Simulation summary

When C substituting for N (site 2 of 2) in BN (P-6m2) (12.5% C) is calculated with rev-vdW-DF2, the calculated widest gap near the Fermi level is 2.678 eV and the calculated gap between filled and empty levels is 0.041 eV. As measured, undoped BN (P-6m2) has an optical gap of 6.04 eV (deep-UV cryogenic micro-photoluminescence of the exciton).